[DFT (PBEsol)] Cs2TiSe3 (Cmcm, orthorhombic): calculated electronic band gap = 0.8 eV
[PBEsol+SOC] La2Ag2Al (Immm, orthorhombic): calculated electronic band gap = 0.0 eV
[HSE06 hybrid DFT] LaCuO2 (P63/mmc), +1% biaxial strain in the (0001) plane: calculated electronic band gap = 3.8 eV
[HSE06 hybrid DFT] HfTa3CN3 (Pm-3m, cubic): calculated electronic band gap = 0.0 eV
[HSE06 hybrid DFT] Cs2SnBrCl3I2 (Fmm2, orthorhombic), (100) plane strained biaxially by +2%: calculated electronic band gap = 1.9 eV
[r2SCAN+D4] wurtzite GaP: calculated electronic band gap = 1.8 eV; vs lab value: GaP (P63mc): band gap = 2.19 eV (nanostructure, film, 10 K, photoluminescence excitation)
[HSE06 hybrid DFT] LaLu3Se4F4 (Imm2, orthorhombic): calculated electronic band gap = 2.8 eV
[HSEsol] Hf4C2AsTe (P-6m2, hexagonal): calculated electronic band gap = 0.0 eV